DFT results

At the GGA-PBEsol level, Cs2SnBr3ClI2 (space group Fmm2) shows a frequency of the highest optical mode at Γ in the computed cell of 259.9 cm⁻¹ and a ΔE$_{mix}$ vs. I4/mmm Cs$_2$SnBr$_4$I$_2$ and I4/mmm Cs$_2$SnCl$_4$I$_2$ of 1.463 meV atom⁻¹.
According to PET-MAD-S 1.6 (machine-learned potential), the molybdenum gallium boride Mo$_2$GaB (space group P6$_3$/mmc, no. 194) has a cell volume per atom of 14 Å3/atom.
According to GGA-PBEsol, cassiterite (O$_2$Sn) has a cell volume per atom of 12 Å3/atom. In experiments on O2Sn (P42/mnm), the volume is 11.92 Å³/atom (diffraction).
According to rVV10, Ga at the Si position ($\mathrm{Ga_{Si}}$) in MgO$_3$Si ilmenite (1/8 substitution) (remark: doubtful: it includes the strain energy of another functional's geometry) has a substitution energy E$_{sub}$ of 4.7 eV.
According to optB86b-vdW, a neutral missing Fr atom ($\mathrm{v_{Fr}}$) in FrO$_3$Sb (space group P$\bar{1}$, no. 2) (30-atom supercell, referenced to the pure elements) (remark: doubtful: it includes the strain energy of another functional's geometry) has a ΔE$_f$ of 5.0 eV.
According to GGA-PBEsol, a (010) slab of NbW$_3$Mo intermetallic (space group Fmm2, no. 42) (9.0 Å thin film) has an average DOS within approximately ±0.2 eV of the Fermi level of 0.796 states/eV per atom.
According to r2SCAN+D4, the (100) surface of CaMg2Zn9 (space group C2/m) (12.7 Å film) has an E$_{surf}$ of 1.1 J/m².
At the TM level, MgAl2SeS3 (space group Cm) shows a calculated band gap E$_g$ of 2.6 eV.
At the r²SCAN level, the cesium potassium bromide CsK$_2$Br$_3$ (space group P$\bar{3}$m1, no. 164) shows a length of lattice vector a of 4.812 angstrom, a c-axis length of 11.96 angstrom, a theoretical density of 3.120 g/cm3, a ⟨d$_{NN}$⟩ of 3.378 angstrom and an average distance between Cs and its 6 nearest neighbours of 3.603 angstrom.
According to HSE06, the (110) surface of NbW3 (space group Fm-3m) (9.0 Å film) has a work function of 4.7 eV.
At the r²SCAN level, ordered Sn$_2$SbTe$_{2.5}$Se$_{1.5}$ (space group P1, no. 1) shows a heat of formation of -0.2 eV atom⁻¹.
At the r²SCAN level, HKNaP (space group P3m1, no. 156) shows a calculated band gap E$_g$ of 1.6 eV.
At the WC level, a (010) slab of Pb$_3$S$_2$Se (space group P2$_1$/m, no. 11) (8.4 Å thin film) shows an electron affinity of 3.2 eV.
At the HSE06 level, Cd at the Zn position ($\mathrm{Cd_{Zn}}$) (site 3 of 3) in Ti$_2$Zn$_5$Sn intermetallic (space group Pbam, no. 55) (1/20 substitution) shows an average DOS within approximately ±0.4 eV of the Fermi level of 0.340 states/eV per atom.
According to HISS, the (100) surface of FrAuI2Cl (space group I4/mmm) (4.1 Å film) has a calculated smallest direct gap of 2.103 eV.
According to rev-vdW-DF2, a neutral missing Ta atom ($\mathrm{v_{Ta}}$) (17-fold site) in BGe$_3$Ta$_5$ (space group P6$_3$/mcm, no. 193) (36-atom supercell, referenced to the pure elements) (remark: doubtful: it includes the strain energy of another functional's geometry) has a ΔE$_f$ of 1.9 eV.
At the r2SCAN+rVV10 level, SnZnSSe (space group P3m1) shows a length of lattice vector a of 3.856 angstrom, a c-axis length of 15.89 angstrom, a theoretical density of 4.789 g/cm3, a ⟨d$_{NN}$⟩ of 2.480 angstrom and an average interlayer spacing of 7.946 angstrom.
At the HSE06 level, a neutral As-on-P antisite defect ($\mathrm{As_{P}}$) (next to 3 Ga and 1 In) in As$_4$GaIn$_5$P$_2$ (space group P3m1, no. 156) (48-atom supercell, referenced to the pure elements) (remark: doubtful: it includes the strain energy of another functional's geometry) shows a ΔE$_f$ of -0.2 eV.
According to HSE06, a neutral missing Nb atom ($\mathrm{v_{Nb}}$) in C$_2$NbSi (space group Pmn2$_1$, no. 31) (32-atom supercell) has an average DOS within approximately ±0.4 eV of the Fermi level of 0.168 states/eV per atom.
According to HISS, a (11$\bar{2}$0) slab of HLaO (space group R$\bar{3}$m, no. 166) (8.0 Å thin film) has a valence band maximum below the vacuum level of 5.1 eV.
According to r²SCAN, the neutral C interstitial ($\mathrm{C_{i}}$) in yttrium zirconium nitride YZr$_3$N$_4$ (space group Pm$\bar{3}$m, no. 221) (32-atom supercell) has a maximum host-atom displacement Δr$_{max}$ of 0.978 angstrom.
At the HSE12s level, a (010) slab of WPt$_5$ intermetallic (space group Cmmm, no. 65) (17.6 Å thin film) (remark: doubtful: it includes the strain energy of another functional's geometry) shows an E$_{surf}$ of 1.7 J/m².
At the r2SCAN+D3(BJ)-ATM level, Lu at the Hf position ($\mathrm{Lu_{Hf}}$) (12-fold site) in a sheet of HfSTe (1/12 substitution) shows a calculated energy gap between occupied and unoccupied states of 0.000 eV.
At the LDA level, RuCuAl$_4$ intermetallic (space group P4/mmm, no. 123) shows a calculated band gap E$_g$ of 0.0 eV.